r2SCAN+rVV10 run on cubic intermetallic ScCo (space group Pm-3m, cubic) finished: net magnetic moment = 0.1 μB/atom
hybrid DFT (HSE06) run on monoclinic CdZn4Se2Te3 (space group Cm, monoclinic), neutral Se vacancy defect (Vac_Se) (next to 2 Cd and 2 Zn), 30-atom cell finished: calculated widest gap near the Fermi level = 1.897 eV, calculated gap between filled and empty levels = 1.897 eV
DFT-LDA run on hexagonal intermetallic Au3Ag (11-20) (space group P-6m2, hexagonal), 4.3 Å film (remark: doubtful) finished: density of states within about 0.2 eV of the Fermi level = 0.275 states/eV per atom
r2SCAN+D3(BJ) run on tetragonal barium yttrium tantalate (Ba2YTaO6) (space group I4/m, tetragonal) finished: calculated widest gap near the Fermi level = 4.117 eV, calculated gap between filled and empty levels = 4.117 eV; vs observed: Ba2YTaO6 (Fm-3m): band gap 4.6 eV (powder, diffuse reflectance)
hybrid DFT (HSE06) run on chalcopyrite cadmium germanium phosphide (space group I-42d, tetragonal), vanadium substituting for Cd, 10% V finished: calculated gap between filled and empty levels = 1.131 eV, net spin moment of the cell = 3 μB, largest spin moment on one atom = 2.437 μB
DFT (r2SCAN) run on La2Ag3InAl4 (space group P-4m2), Li substituting for Ag (5-fold site), 1 in 12 finished: substitution energy = 0.8 eV
hybrid DFT (HSE06) run on orthorhombic strontium bismuth oxide (Sr3Bi2O) (space group Cmcm, orthorhombic), (110) surface plane, 7.5 Å film finished: work function = 2.5 eV
WC run on tetragonal BeCN2 (100) (space group I-4m2, tetragonal), 5.9 Å film (remark: doubtful: it includes the strain energy of another functional's geometry) finished: surface energy = 0.5 J/m2